* SiGe [R3m]: WC electron effective mass 0.25 m_0
* chromium thiophosphate (CrPS4), sheet: PBE+U ionization energy 5.93 eV
* BaFeO3 [Pm-3m]: DFT (LDA) unit-cell edge length a 3.865 angstrom, crystallographic density Dx 6.934 g/cc, mean distance to the closest neighbouring atom 2.093 angstrom, shortest center-to-vertex distance in the Fe coordination polyhedron 1.933 angstrom, maximum first-shell Fe–neighbour separation r_max 1.933 angstrom; vs experiment: a = 3.97 Å (cubic perovskite, powder); BaFeO3 (perovskite type): density = 6.303 g/cm³ (X-ray cell volume)
* In2GaS3 [Immm], under biaxial strain of +1.5% in the (001) plane, other dimensions fixed: DFT-PBE density of states within about 0.2 eV of the Fermi energy 0.308 states/eV per atom, elastic strain energy 3.249 meV atom⁻¹, average in-plane stress (tensile positive) 1.653 GPa
* Al6P5As [Pm]: DFT-HSE06 calculated direct band gap 2.167 eV
* K2TaNbO6 [R3m]: DFT (LDA) (remark: doubtful) mh* (harmonic average over directions) 1.416 m_0
* spinel CdCr2O4 [Fd-3m], no spin: DFT-r2SCAN calculated E_gap 0.00 eV
* LaAgOS [P3m1], +1.6% biaxial strain in the (0001) plane: RPBE calculated E_gap 0.46 eV
* ZrTiSi2 [Pmn21], -3% uniaxial strain along [010]: DFT-PBEsol average volume per atom 15.7 Å3/atom
* wurtzite AlP [P63mc]: DFT (LDA) calculated E_gap 1.87 eV; vs experiment: AlP (F-43m): band gap = 2.45 eV (300 K, indirect absorption edge)
* TiWN2 [P-6m2], under biaxial strain of +2% in the (0001) plane: DFT-PBEsol mean carrier speed at the Fermi energy 2.837 10⁵ m/s, elastic strain energy 16.44 meV atom⁻¹, average in-plane stress (tensile positive) 13.43 GPa
* SnSi2O6 [C222], uniaxial strain ε = +3% along [010]: rigid-ion Morse (force field) average volume per atom 16.9 Å3/atom
* InAl2GaPAs3 [Pm], under biaxial strain of +1% in the (001) plane: MS2 (remark: doubtful) electron effective mass 0.18 m_0
* TiGe [F-43m]: LDA (VWN) calculated E_gap 0.15 eV
* InAl3 [Cmmm]: WC calculated E_gap 0.00 eV
* Ta4ZrN5 [P-6m2], at the lattice parameters of Ta4NbN5: DFT-r2SCAN mean distance to the closest neighbouring atom 2.211 angstrom, average distance from the Zr site to its 6 nearest neighbors 2.297 angstrom
* ZrTiN2 [P-6m2]: DFT-PBE unit-cell edge length a 3.078 angstrom, length of lattice vector c 5.310 angstrom, crystallographic density Dx 6.369 g/cc, mean distance to the closest neighbouring atom 2.199 angstrom
* Sr2ZrRuO6 [P4/mmm]: DFT-PBEsol (remark: not the ground state) crystallographic density Dx 5.892 g/cc, mean distance to the closest neighbouring atom 2.152 angstrom, unit-cell edge length a 4.027 angstrom, length of lattice vector c 8.056 angstrom, average distance from the Ru site to its 4 nearest neighbors 1.986 angstrom
* Al2B2N3P [Cm]: PET-MAD-S 1.6 (machine-learned potential) ΔEf -0.88 eV atom⁻¹
* ScNbO4 [Cmmm]: DFT-PBE mh* (harmonic average over directions) 2.175 m_0
* CuAlCl2Br2 [Cm], +1% uniaxial strain along [010]: DFT (LDA) (remark: doubtful) mh* (harmonic average over directions) 2.326 m_0
* PbMgSeTe [P3m1]: MACE-MPA-0 (machine-learned potential) (remark: without LO-TO splitting) highest optical phonon frequency at Γ 264 cm^-1
* Co4Fe2AlGe [P4/nmm]: DFT-PBE magnetic moment 1.35 Bohr magnetons per atom
* Fe2SSe [P21/m], -1% uniaxial strain along [100]: DFT-PBE largest local magnetic moment (spin contribution) 2.626 μ_B, elastic strain energy 0.363 meV atom⁻¹, stress along the uniaxial loading direction (positive for tension) -0.763 GPa